Simulation summary

PBEsol predicts that BaSnAs (P21/m) (remark: doubtful: it relaxed to a cell whose proportions differ from the given one's by over 8%) has a density of electronic states g(E) within roughly 0.2 eV on either side of the Fermi level of 0.550 states/eV per atom.
r2SCAN predicts that VTi3Si2Ge2 (Pmmm) has a density of electronic states g(E) within roughly 0.2 eV on either side of the Fermi level of 0.593 states/eV per atom.
LDA predicts that Au3SF2 (Immm) has a density of electronic states g(E) within roughly 0.2 eV on either side of the Fermi level of 0.248 states/eV per atom.
vdW-DF-C09 gives IrIn2 (Fm-3m) a density of electronic states g(E) within roughly 0.2 eV on either side of the Fermi level of 0.494 states/eV per atom and a mean magnitude of the group velocity on the Fermi surface of 8.277 10⁵ m/s.
revTPSS predicts that RuNi (P4/nmm) has a density of electronic states g(E) within roughly 0.2 eV on either side of the Fermi level of 1.309 states/eV per atom and a mean magnitude of the group velocity on the Fermi surface of 3.498 10⁵ m/s.
WC gives SrFeCoSi2 (I-4m2) ((001) biaxial strain, ε = +2.25%) a density of electronic states g(E) within roughly 0.2 eV on either side of the Fermi level of 0.576 states/eV per atom.
HSE06 predicts that Zn2Sn2SeTe3 (R3m) has a density of electronic states g(E) within roughly 0.2 eV on either side of the Fermi level of 0.104 states/eV per atom.
HSEsol predicts that Ti2In (Cmcm) ((001) biaxial strain, ε = -0.75%) has a density of electronic states g(E) within roughly 0.2 eV on either side of the Fermi level of 0.484 states/eV per atom, a strain energy of 1.878 meV per atom and an average in-plane stress (tensile positive) of -2.318 GPa.
AM05 gives NiAuIn2 (R3m) a density of electronic states g(E) within roughly 0.2 eV on either side of the Fermi level of 0.498 states/eV per atom and a mean magnitude of the group velocity on the Fermi surface of 6.059 10⁵ m/s.
LDA predicts that HfTiAg2 (P4mm) has a density of electronic states g(E) within roughly 0.2 eV on either side of the Fermi level of 0.548 states/eV per atom and a mean magnitude of the group velocity on the Fermi surface of 4.458 10⁵ m/s.
MS0 gives PdSn2 (Fm-3m) (+3% uniaxial strain along [001], other dimensions held) a density of electronic states g(E) within roughly 0.2 eV on either side of the Fermi level of 0.362 states/eV per atom, a mean magnitude of the group velocity on the Fermi surface of 9.785 10⁵ m/s, a strain energy of 8.141 meV per atom and a uniaxial tensile stress (negative in compression) of 3.686 GPa.
WC predicts that Y2IrAuC (P4/mmm) has a density of electronic states g(E) within roughly 0.2 eV on either side of the Fermi level of 0.325 states/eV per atom.
rVV10 gives stannous selenide (SnSe) (P63mc) (in the GeSe lattice) a density of electronic states g(E) within roughly 0.2 eV on either side of the Fermi level of 0.262 states/eV per atom.
HSE06 predicts that dihafnium nitride (Hf2N) (P-3m1) has a density of electronic states g(E) within roughly 0.2 eV on either side of the Fermi level of 0.536 states/eV per atom and a mean magnitude of the group velocity on the Fermi surface of 4.140 10⁵ m/s.
r2SCAN predicts that LiMoCl6 (R-3) has a density of electronic states g(E) within roughly 0.2 eV on either side of the Fermi level of 0.553 states/eV per atom, a spin polarization near the Fermi level of 100 % and a maximum local spin moment of 0.859 μ_B.
BEEF-vdW predicts that CaAl3Zn (I4mm) has a density of electronic states g(E) within roughly 0.2 eV on either side of the Fermi level of 0.201 states/eV per atom.
LDA (VWN) gives HfIr5Al4 (P4/mmm) a density of electronic states g(E) within roughly 0.2 eV on either side of the Fermi level of 0.234 states/eV per atom.
HSE06 predicts that WInO4 (Cmmm) (+3% biaxial strain in the (001) plane) (remark: doubtful: the k-mesh, or the interpolation on it, may be too coarse) has a density of electronic states g(E) within roughly 0.2 eV on either side of the Fermi level of 0.076 states/eV per atom.
LDA predicts that ilmenite-type cobalt titanium trioxide has a density of electronic states g(E) within roughly 0.2 eV on either side of the Fermi level of 0.751 states/eV per atom, a spin polarization near the Fermi level of -100 % and a maximum local spin moment of 2.493 μ_B. Experiment gives it an ordered moment of 3.08 μB (for Co, at 1.5 K, by neutron diffraction, on a powder).
LDA gives Mo4ZnInC2 (P-6m2) a density of electronic states g(E) within roughly 0.2 eV on either side of the Fermi level of 0.554 states/eV per atom.
PBEsol gives NbVMo2 (Fm-3m) a density of electronic states g(E) within roughly 0.2 eV on either side of the Fermi level of 0.664 states/eV per atom, a mean magnitude of the group velocity on the Fermi surface of 6.853 10⁵ m/s, a VRH shear modulus G of 82.92 GPa, a Young's modulus (Voigt–Reuss–Hill average) of 222.7 GPa, an elastic modulus C11 of 400.1 GPa and an elastic modulus C12 of 153.7 GPa.
MS-B86bl predicts that TaVSn2 (I4mm) (pressurized to 1 GPa) has a density of electronic states g(E) within roughly 0.2 eV on either side of the Fermi level of 0.851 states/eV per atom and a mean magnitude of the group velocity on the Fermi surface of 3.071 10⁵ m/s.
r2SCAN gives EuGe2-type barium silicide a density of electronic states g(E) within roughly 0.2 eV on either side of the Fermi level of 0.287 states/eV per atom, a mean magnitude of the group velocity on the Fermi surface of 5.720 10⁵ m/s, an intraband plasma frequency ωp (isotropic average) of 3.400 eV, a free-carrier plasma energy in the ab plane of 3.622 eV, an ωp ∥ c of 2.903 eV and a direction-averaged ρλ of 28.56 10⁻¹⁶ Ω m².
LDA predicts that Ge4C (R3m) (+3% biaxial (0001) strain at constant perpendicular cell length) has a density of electronic states g(E) within roughly 0.2 eV on either side of the Fermi level of 0.099 states/eV per atom.
TM gives IrRh (R-3m) a density of electronic states g(E) within roughly 0.2 eV on either side of the Fermi level of 1.138 states/eV per atom and a mean magnitude of the group velocity on the Fermi surface of 6.089 10⁵ m/s.
PBEsol gives HfNbFe (Imma) a density of electronic states g(E) within roughly 0.2 eV on either side of the Fermi level of 0.859 states/eV per atom, a VRH shear modulus G of 64.96 GPa, a Young's modulus (Voigt–Reuss–Hill average) of 174.3 GPa, a Poisson's ratio νH in the Hill approximation of 0.341, an isotropic aggregate VP of 4.908 km s⁻¹ and a transverse wave speed cT in a polycrystalline solid of 2.409 km s⁻¹.
r2SCAN gives CsCl-type cobalt monoaluminide ((111) biaxial strain, ε = +3%) a density of electronic states g(E) within roughly 0.2 eV on either side of the Fermi level of 0.450 states/eV per atom, a mean magnitude of the group velocity on the Fermi surface of 2.901 10⁵ m/s, a strain energy of 27.47 meV per atom and an average in-plane stress (tensile positive) of 12.38 GPa.
OFR2 gives Lu2PdAl6 (P-3m1) a density of electronic states g(E) within roughly 0.2 eV on either side of the Fermi level of 0.443 states/eV per atom.
SOGGA gives TiNiSi (P63mc) a density of electronic states g(E) within roughly 0.2 eV on either side of the Fermi level of 0.324 states/eV per atom.
HSE06 predicts that Au5GeSb (P4/mmm) has a density of electronic states g(E) within roughly 0.2 eV on either side of the Fermi level of 0.239 states/eV per atom.
r2SCAN gives Y4In3GaSe2 (Pm) (uniaxial ε_[010] = +2.4%, ε⊥ = 0) a density of electronic states g(E) within roughly 0.2 eV on either side of the Fermi level of 0.216 states/eV per atom, a strain energy of 5.949 meV per atom and a uniaxial tensile stress (negative in compression) of 3.061 GPa.
optB88-vdW predicts that tantalum disilicide (TaSi2) (Fddd) ([100], [001] shear strain component = +2.25%) has a density of electronic states g(E) within roughly 0.2 eV on either side of the Fermi level of 0.271 states/eV per atom.